First-principles data

InCl in P6$_3$/mmc, No. 194
functional: M08-HX
calculated E$_g$ (direct): 4.339 eV

Sn3O4 in P21/c, +3.6% biaxial strain in the (100) plane
functional: Hartree-Fock
calculated E$_g$ (direct): 8.502 eV

Rb3Cl2Br in P-3m1
functional: r²SCAN+D3(BJ)
calculated E$_g$ (direct): 5.007 eV

Mg$_3$HgTe$_4$ in P$\bar{4}$3m, No. 215, P = 4 GPa
functional: RS-DDH+SOC
calculated E$_g$ (direct): 2.066 eV

BaGeF6 in R-3m
functional: vdW-DF3-opt1
calculated E$_g$ (direct): 5.890 eV

Hf$_2$TiS$_6$ in P$\bar{3}$m1, No. 164
functional: HSE06+D3(BJ)
calculated E$_g$ (direct): 1.121 eV

SbP$_3$O$_4$F$_4$ in P1, No. 1, at the lattice parameters of AsP$_3$O$_4$F$_4$
functional: DD-PBE0+SOC
calculated E$_g$ (direct): 6.318 eV

ScIn2AlN4 in R-3m
functional: HSE
calculated E$_g$ (direct): 2.918 eV

In$_2$Ga$_4$AlP$_7$ in Imm2, No. 44, -2% [100] uniaxial strain
functional: HSE
calculated E$_g$ (direct): 2.049 eV

InAlBAs3 in Pmn21, on the lattice of InAlBP3
functional: HSE
calculated E$_g$ (direct): 0.734 eV

InGa2AlP4 in Pmm2
functional: r²SCAN
calculated E$_g$ (direct): 1.854 eV

K$_2$SnBrI$_3$ in Immm, No. 71
functional: DD-r²SCANH+SOC
calculated E$_g$ (direct): 1.366 eV

Cu$_2$AlBS$_4$ in I$\bar{4}$, No. 82, +0.8% equibiaxial strain in (001)
functional: optB86b-vdW
calculated E$_g$ (direct): 1.895 eV

Hg$_2$Zn$_2$STe$_3$ in Pm, No. 6, P = 4 GPa
functional: HSEsol
calculated E$_g$ (direct): 0.185 eV

BiSeO in I4/mmm, -1% uniaxial strain along [001]
functional: BLYP
calculated E$_g$ (direct): 0.682 eV

Zn$_6$S$_5$Se in P3m1, No. 156
functional: HSE
calculated E$_g$ (direct): 2.779 eV

AgZn$_3$InS$_5$ in P1, No. 1, P = 4 GPa
functional: HSE
calculated E$_g$ (direct): 2.607 eV

Al$_2$BAs$_3$ in P3m1, No. 156, +1% equibiaxial strain in (0001)
functional: B3PW91
calculated E$_g$ (direct): 1.537 eV

CdMg$_2$S$_2$Se in Imm2, No. 44
functional: r²SCAN
calculated E$_g$ (direct): 2.579 eV

Sn2Ge2STe3 in R3m, +1.5% biaxial strain in the (0001) plane
functional: PBE0
calculated E$_g$ (direct): 1.340 eV

MgCdGa$_4$O$_8$ in F$\bar{4}$3m, No. 216
functional: HISS
calculated E$_g$ (direct): 5.086 eV

Cu$_2$HgSiSe$_4$ in I$\bar{4}$2m, No. 121, biaxially strained by -4.5% in the (001) plane, cell otherwise fixed
functional: HSE
calculated E$_g$ (direct): 1.412 eV
E$_{strained}$ − E$_{unstrained}$: 45.72 meV/atom
average in-plane stress (tensile positive): -7.946 GPa

epsilon-InSe, P = 4 GPa
functional: HSE06+D3(BJ)
calculated E$_g$ (direct): 1.313 eV
experimental value: InSe (P-6m2) at ambient pressure: band gap = 1.31 eV (4 K, near-band-edge photoluminescence peak)

SnGe$_3$Te$_8$ in P$\bar{4}$, No. 81
functional: MVS
calculated E$_g$ (direct): 0.630 eV

ScZn3InO6 in R3m, at 2 GPa
functional: evGW0@r²SCAN
calculated E$_g$ (direct): 3.315 eV

Ba4AsSe2I in P2/m
functional: r²SCAN
calculated E$_g$ (direct): 0.635 eV

NaH$_3$N$_3$C$_3$O$_3$Cl in R3m, No. 160, biaxially strained by -2.25% in the (0001) plane, cell otherwise fixed
functional: evGW@r²SCAN
remark: doubtful: the step to a band edge, which was taken from another method's bands, may not hold here
calculated E$_g$ (direct): 9.542 eV

AuCuSc2Te4 in I-42m
functional: HISS
calculated E$_g$ (direct): 2.039 eV
directionally averaged hole effective mass (harmonic mean): 1.042 m_0

B$_2$NP in I$\bar{4}$2d, No. 122
functional: r²SCAN
calculated E$_g$ (direct): 2.728 eV

AlB$_3$SbAs$_3$ in Pm, No. 6
functional: B1WC
calculated E$_g$ (direct): 1.323 eV

HfSi$_5$C$_6$ in R3, No. 146, -1.5% equibiaxial strain in (0001)
functional: WC
calculated E$_g$ (direct): 1.975 eV

CsMg4P3 in P4/mmm, on the lattice of CsMg4As3
functional: rSCAN
calculated E$_g$ (direct): 1.964 eV